DFT results

compound  symmetry  case  method  remark  result  measured
SrZrO3  Pnma  -  PBE+D3  -  atomic volume 13.9 Å³ per atom  volume = 13.79 Å³/atom (diffraction)
B1 HfN  -  -  r2SCAN+D4  -  isotropic shear modulus 168 GPa; Young's modulus (isotropic average) 421 GPa; isotropic Poisson ratio ν 0.255; C11 621 GPa; C12 119 GPa; C13 119 GPa  shear modulus = 141 GPa (isotropic average), Young's modulus = 420 GPa (ceramic, 298 K, stoichiometric, porosity unknown), Poisson's ratio = 0.25 (cubic), C11 = 679 GPa (rock salt), C12 = 119 GPa (rock salt)
half-Heusler CdLiP  #216  -  r2SCAN  -  lattice parameter a 6.095 angstrom  a = 6.089 Å (powder X-ray diffraction)
β-GaS  P63/mmc  -  optB88-vdW  -  ΔEf -0.70 eV/atom  formation enthalpy = -46.4 kcal/mol (298 K, combustion calorimetry)
TaCl3  C2/m  -  PET-OMATPES (a learned potential that was trained on r2SCAN), at its own relaxed structure and not DFT's  -  ΔEf -1.43 eV/atom  TaCl3 (phase not stated): formation enthalpy = -553.12 kJ/mol (298 K)
CSnZr2 MAX phase  #194  -  HSE06  -  compression modulus 138 GPa  -
delafossite AgInO2  #166  -  r2SCAN0  -  ΔEf -1.25 eV/atom  -
antifluorite Mg2Sn  #225  on the r2SCAN structure  r2SCAN with independent particles and r2SCAN's gap  -  ε∞ 15.6  electronic permittivity = 15.5
tetragonal O4Pb3  -  on the r2SCAN structure  HSE06  -  theoretical electronic band gap 2.09 eV  band gap = 2.1 eV (powder, optical)
3C-SiC  F-43m  -  MS2  -  atomic volume 10.3 Å³ per atom  volume = 10.35 Å³/atom (diffraction)
BaFeF4 (barium iron fluoride)  #36  -  RPBE  in its own antiferromagnetic order  net magnetization 0.00 μB per atom  -
barite (BaO4S)  -  -  PBEsol, at 300 K with vibrations, on the crystal relaxed again in that  -  atomic volume 14.6 Å³ per atom  volume = 14.44 Å³/atom (diffraction)
SrO2 (strontium oxide)  #139  -  BLYP  -  lattice parameter a 3.602 angstrom; unit-cell edge length c 6.939 angstrom  a = 5.03 Å (CaC2 type, larger face-centred tetragonal cell)
scheelite O4SrW  #88  -  r2SCAN  -  lattice parameter a 5.432 angstrom; unit-cell edge length c 11.928 angstrom  a = 5.4, c = 11.9 Å (tetragonal)
SrMgF4 (strontium magnesium fluoride)  #4  on the r2SCAN structure  HSE06  -  theoretical electronic band gap 9.07 eV  -
Na2O12Se4Zn3  #15  -  PBE  -  lattice parameter a 12.704 angstrom; b 6.780 angstrom; unit-cell edge length c 14.946 angstrom; unit cell parameter beta 89.99 deg  -
FeI2  P-3m1  on the r2SCAN+U+rVV10 structure  GLLB-SC  -  theoretical smallest direct band-gap energy Eg,dir 1.70 eV  -
wolframite-type MgMoO4  -  -  RPBE  -  ε∞ 4.64  -
HgCl2 (mercury chloride)  #62  -  PBEsol  it relaxed far from the starting structure  atomic volume 28.1 Å³ per atom  volume = 27.37 Å³/atom (diffraction)
B12Ga3IK3S12Sm  #182  -  BLYP  -  lattice parameter a 13.235 angstrom; unit-cell edge length c 9.544 angstrom  a = 12.921, c = 9.318 Å (293 K, diffraction)
LaIr3 intermetallic  #166  -  AM05  -  ΔEf -0.46 eV/atom  -
Pd2Al intermetallic  #62  -  HSE06  -  lattice parameter a 5.463 angstrom; b 4.037 angstrom; unit-cell edge length c 7.810 angstrom  -
Ba3ClInS4  #140  -  r2SCAN+D4  -  ΔEf -2.13 eV/atom  -
Au2HfAl intermetallic  #225  -  B3LYP  -  atomic volume 18.5 Å³ per atom  -